AgZn₂GaSe₄ (Fmm2) by DD-RSH-CAM -> calculated electronic band gap 2.1 eV
ScTi₃, thin film exposing the (001) face, film thickness ca. 9 Å, {0001} surface in the underlying hexagonal setting by v2-sregTM -> calculated electronic band gap 0.0 eV
Sc4FeTe (C2/c), (001) surface, 10.1 Å film by HSE -> calculated electronic band gap 0.0 eV
Nb₃Rh(110) surface (Fm3̄m), 6.8-Å-thick slab by HSE -> calculated electronic band gap 0.0 eV [experiment: bulk Nb3Rh (Pm-3n): band gap = 0 eV (a metal, no gap)]